Calculated properties

* MgCuGe [P4/nmm, tetragonal]: r2SCAN K0 84 GPa
* cubic BaF2 [Fm-3m]: HSE06 calculated min. direct gap 8.87 eV; vs experiment: smallest direct gap 11.0 eV (fluorite, single crystal, Γ15-Γ1 interband transition, above exciton peak, reflection spectra)
* lithiated spinel LiVO2, face: (3 1 0): a learned potential, on slabs that it relaxed and DFT didn't mean surface energy γ of the equilibrium morphology (slabs relaxed by ML force field, not by DFT) 1.22 J m⁻², percentage area of the dominant form in the equilibrium habit, from slabs optimised with a machine-learned interatomic potential and not DFT 98 %, flatness of the Wulff construction from slabs optimized with a machine-learned interatomic potential and not with DFT 1, Wulff shape elongation (MLIP-relaxed slabs, no DFT relaxation) 1, equilibrium morphology sphericity (slabs optimised by ML potential, not by DFT) 0.81, Wulff area fraction of {310} from slabs relaxed with a machine-learned potential and not with DFT 0.00 %
* Mg2TaIr2 [I4/mmm, tetragonal]: r2SCAN K0 96 GPa
* NaSr3GaSbAsTe2 [P2_1/c, monoclinic]: r²SCAN+rVV10 cell volume per atom 32 Å³ per atom
* Cd2BeTe3 [Cc, monoclinic]: HSE06 with spin-orbit coupling where it matters, averaged at 300 K, over all directions average hole effective mass (HSE06) 0.52 m_e
* CaPbZnGa2GeO8 [Pc]: r2SCAN cell volume per atom 14 Å³ per atom
* PtAg2F [R3m, rhombohedral]: r2SCAN (remark: the magnetic order is undecided) max. atomic moment 0.44 μB, μ_0M_s 0.06 T, abs((N_↑ − N_↓)/(N_↑ + N_↓)) at EF 49 %, magnetic energy difference ΔE = E_other − EFM (lowest-energy other order) 5 meV per magnetic atom
* LiMoO2 [P-1, triclinic], H at an interstitial site (H_i): the study of a defect (r²SCAN, against HSE06's band edges) defect formation energy at mid-gap under the most favorable growth conditions 2.53 eV
* TaNi2Cu [C2/m, monoclinic]: r2SCAN volumetric mass density 11.97 g cm⁻³, E_compound − E_competing phases 20 meV per atom, E_coh per atom 5.51 eV per atom, total density of states (TDOS) at EF 0.38 per eV per atom
* Ca3Cu2Ga9 [Immm, orthorhombic], H at an interstitial site (H_i): r2SCAN binding energy of a single interstitial H atom -0.32 eV, relaxation volume Ω_rel of an interstitial hydrogen atom 4.3 Å³, M_tot(host cell + one H atom) − M_tot(host cell) 0.00 μB
* Zr15WO9N16 [R3, rhombohedral]: r²SCAN, quasi-harmonic to first order mean linear thermal expansion coefficient at 300 K from r2SCAN 6.6 10⁻⁶/K, linear thermal expansivity α averaged from 300 K to 1000 K using the r2SCAN meta-GGA 7.7 10⁻⁶/K, r2SCAN Grüneisen parameter γ at 300 K 1.56, thermal pressure coefficient αK_T at 300 K calculated with r²SCAN 3.79 MPa/K
* Zr5Pd6Sn6Sb3(1 0 0) slab [P222_1, orthorhombic]: PBEsol vacuum work function 4.4 eV
* MgZnS2 [Pna21]: HSE06 calculated band gap 4.0 eV
* Mg2ZrTe4 [Cmmm]: r²SCAN+rVV10 K0 39 GPa
* ThNi [Cmcm, orthorhombic]: r2SCAN (remark: the magnetic order is undecided) net magnetization 0.1 μB per atom
* NaNb3N4 [P6_3/mmc, hexagonal]: r2SCAN net magnetization 0.0 μB per atom
* Mg2W3O8 [P6_3mc, hexagonal]: r2SCAN K0 187 GPa
* calcite-type aluminum orthoborate [R-3c, rhombohedral], Ni at an interstitial site (Ni_i): r²SCAN, against HSE06's band edges donor energy level below the bottom of the conduction band 3.41 eV, acceptor level above the VBM 7.13 eV, distance of the deepest charge transition level from the closer band edge 3.41 eV
* Au3In7 [Im-3m, cubic]: r2SCAN volumetric mass density 9.77 g cm⁻³, E_compound − E_competing phases 87 meV per atom, E_coh per atom 2.89 eV per atom, total density of states (TDOS) at EF 0.44 per eV per atom
* Cu3Al4O8 [P-1, triclinic]: r²SCAN+U K0 175 GPa
* BaZr4N6 [P2/c, monoclinic]: r2SCAN volumetric mass density 5.68 g cm⁻³, E_compound − E_competing phases -38 meV per atom, E_coh per atom 6.61 eV per atom
* KGa2AsS2 [P-4m2, tetragonal]: r²SCAN+rVV10 calculated min. direct gap 1.43 eV
* Rb2GdLuO4 [P2/m, monoclinic]: an estimate of Ce³⁺'s light (PBEsol ΔSCF and a learned potential's force constants) estimated Ce³⁺ Stokes shift 0.24 eV, estimated FWHM of each of the two Ce³⁺ emission bands at 300 K 210 meV